ZrTiO4 in Cmmm, +1.5% uniaxial strain along [001] by PET-MAD-S 1.6+D3(BJ) (machine-learned potential) → frequency of the lowest Γ-point optical mode (negative values denote imaginary frequencies) -216.8 cm^-1
Ta3Si5 in Pmmm by PET-OMat-S (machine-learned potential) → frequency of the lowest Γ-point optical mode (negative values denote imaginary frequencies) -86.96 cm^-1
SnGeO$_4$ in F$\bar{4}$3m by DFT-PBE → frequency of the lowest Γ-point optical mode (negative values denote imaginary frequencies) -140.2 cm^-1, mean clamped-ion dielectric constant 2.580
hexagonal close-packed osmium by DFT (LDA) → frequency of the lowest Γ-point optical mode (negative values denote imaginary frequencies) 171.0 cm^-1
NaSb in Fd$\bar{3}$m by DFT-PBEsol → frequency of the lowest Γ-point optical mode (negative values denote imaginary frequencies) -113.8 cm^-1
Sc$_2$AlY$_3$N$_6$ in P2/m by DFT-PBEsol → frequency of the lowest Γ-point optical mode (negative values denote imaginary frequencies) 53.32 cm^-1
Pt$_4$GeSi$_3$ in R3, using the Co$_4$GeSi$_3$ cell parameters by SevenNet-l3i5 (machine-learned potential) → frequency of the lowest Γ-point optical mode (negative values denote imaginary frequencies) 80.33 cm^-1
MgZn$_3$O$_4$ in P$\bar{4}$m2 by MACE-MPA-0 (machine-learned potential) → frequency of the lowest Γ-point optical mode (negative values denote imaginary frequencies) 103.3 cm^-1
Pt3Cu2Hg3 in P4mm by PET-MAD-S 1.6 (machine-learned potential) → frequency of the lowest Γ-point optical mode (negative values denote imaginary frequencies) 38.25 cm^-1
half-Heusler TiPdSn by DFT-PBEsol → frequency of the lowest Γ-point optical mode (negative values denote imaginary frequencies) 193.5 cm^-1, n$_e$ − n$_o$ 0.000
Au$_2$In$_6$Pb in P$\bar{3}$m1 by SevenNet-0 (machine-learned potential) → frequency of the lowest Γ-point optical mode (negative values denote imaginary frequencies) 11.11 cm^-1
Sn2SSe in R-3m, -1.5% biaxial strain in the (11-20) plane, other dimensions held by DFT-PBEsol → frequency of the lowest Γ-point optical mode (negative values denote imaginary frequencies) 53.66 cm^-1
CdHgTe2 in R3m by DFT-r2SCAN → frequency of the lowest Γ-point optical mode (negative values denote imaginary frequencies) 23.09 cm^-1
rhombohedral elemental bismuth in R$\bar{3}$m by DFT-r2SCAN → frequency of the lowest Γ-point optical mode (negative values denote imaginary frequencies) 87.72 cm^-1
argentic oxide (AgO) in P4$_2$/mmc, biaxial ε$_∥$ = +1.5%, (001) plane by DFT-PBEsol → frequency of the lowest Γ-point optical mode (negative values denote imaginary frequencies) 121.5 cm^-1
aluminium antimonide (AlSb) in F$\bar{4}$3m, uniaxial strain ∥ [110]: -0.8% by PET-MAD-S 1.6 (machine-learned potential) → frequency of the lowest Γ-point optical mode (negative values denote imaginary frequencies) 305.6 cm^-1
ditantalum pentoxide (Ta$_2$O$_5$) in Cmmm, uniaxial strain ∥ [100]: +1.5% by DFT-PBE → frequency of the lowest Γ-point optical mode (negative values denote imaginary frequencies) -25.59 cm^-1, mean clamped-ion dielectric constant 5.475, n$_{avg}$ (long-wavelength limit, mean over directions) 2.340; vs observed: unstrained Ta2O5 (phase not stated): electronic permittivity = 4.84 (from refractive index squared), refractive index = 2.24 (single crystal, at 514.5 nm)
TaInPCl, sheet, +3% biaxial strain in its plane by MACE-MPA-0 (machine-learned potential) → frequency of the lowest Γ-point optical mode (negative values denote imaginary frequencies) 21.15 cm^-1
Fe$_3$Co$_3$Pt$_2$ in Pmmm by MACE-MPA-0 (machine-learned potential) → frequency of the lowest Γ-point optical mode (negative values denote imaginary frequencies) 92.33 cm^-1
PtTaRu2 in Fm-3m by DFT-PBEsol → frequency of the lowest Γ-point optical mode (negative values denote imaginary frequencies) 113.3 cm^-1
Cd2BeS2Se in P3m1 by PET-OMat-S (machine-learned potential) → frequency of the lowest Γ-point optical mode (negative values denote imaginary frequencies) 37.31 cm^-1
rutile germanium(IV) oxide in P4$_2$/mnm, biaxial ε$_∥$ = +0.5%, (001) plane by DFT-PBEsol → frequency of the lowest Γ-point optical mode (negative values denote imaginary frequencies) 151.9 cm^-1, mean clamped-ion dielectric constant 4.424, n$_{avg}$ (long-wavelength limit, mean over directions) 2.103; vs observed: unstrained GeO2 (P42/mnm): electronic permittivity = 4.4 (along c); unstrained GeO2 (tetragonal, rutile, P42/mnm): refractive index = 2.05
Nb3VC2N2 in Cm by PET-OMat-S (machine-learned potential) → frequency of the lowest Γ-point optical mode (negative values denote imaginary frequencies) 170.4 cm^-1
bismuth oxyselenide (Bi$_2$O$_2$Se) in I4/mmm by WC → frequency of the lowest Γ-point optical mode (negative values denote imaginary frequencies) 52.83 cm^-1